In the lab, ScNiBi (F-43m) shows a = 6.182 Å (powder XRD). At the DFT (PBEsol) level, half-Heusler ScNiBi (F-43m) shows a crystallographic density Dx of 8.844 g/cm^3, an average nearest-neighbor distance ⟨dNN⟩ of 2.671 Å, a lattice parameter along the a axis of 6.169 Å and a mean distance d_avg of the 4 nearest atoms from the Bi site of 2.671 Å.

Measurements on ScP (Fm-3m) find a density of 3.28 g/cm³ (X-ray). At the DFT (PBEsol) level, hexagonal scandium phosphide (P63/mmc, no. 194) shows a crystallographic density Dx of 3.419 g/cm^3, an average nearest-neighbor distance ⟨dNN⟩ of 2.629 Å, a lattice parameter along the a axis of 3.695 Å, a c-axis lattice parameter of 12.48 Å and a mean distance d_avg of the 6 nearest atoms from the Sc site of 2.643 Å.

According to DFT (PBE), rhombohedral Cu2SnGeO6 (R3, no. 146) has a crystallographic density Dx of 6.276 g/cm^3, an average nearest-neighbor distance ⟨dNN⟩ of 1.979 Å, a lattice parameter along the a axis of 5.212 Å and a c-axis lattice parameter of 13.99 Å.

According to DFT (PBE), cubic KPdIn (F-43m, no. 216) has a crystallographic density Dx of 4.946 g/cm^3, an average nearest-neighbor distance ⟨dNN⟩ of 3.051 Å, a lattice parameter along the a axis of 7.045 Å and a mean distance d_avg of the 8 nearest atoms from the Pd site of 3.051 Å.

At the DFT (PBE) level, trigonal YGaAlN3 (P3m1, no. 156) shows a crystallographic density Dx of 4.674 g/cm^3, an average nearest-neighbor distance ⟨dNN⟩ of 1.981 Å, a lattice parameter along the a axis of 3.365 Å, a c-axis lattice parameter of 16.49 Å and a mean distance d_avg of the 4 nearest atoms from the Y site of 2.194 Å.

At the DFT (PBE) level, rhombohedral ScBN2 (R-3m, no. 166) shows a crystallographic density Dx of 4.119 g/cm^3, an average nearest-neighbor distance ⟨dNN⟩ of 1.992 Å, a lattice parameter along the a axis of 2.882 Å, a c-axis lattice parameter of 28.17 Å and a mean distance d_avg of the 6 nearest atoms from the B site of 1.930 Å.

In the lab, Pt (Fm-3m) shows a density of 21.45 g/cm³ (native platinum) and a = 3.924 Å (fcc). According to DFT (PBE), platinum has a crystallographic density Dx of 20.77 g/cm^3, an average nearest-neighbor distance ⟨dNN⟩ of 2.804 Å, a lattice parameter along the a axis of 3.966 Å and a mean distance d_avg of the 12 nearest atoms from the Pt site of 2.804 Å.

According to DFT (PBE), BiInGa2O6 (R-3) (R-3 order with 0% unlike pairs) has a crystallographic density Dx of 6.785 g/cm^3, an average nearest-neighbor distance ⟨dNN⟩ of 2.017 Å, a lattice parameter along the a axis of 5.268 Å and a c-axis lattice parameter of 34.17 Å.